DFT results

When SbI3 (P63) is calculated with rev-vdW-DF2, the V/N is 41.0 Å3/atom. In experiments on SbI3 (R-3), the volume is 42.20 Å³/atom (diffraction).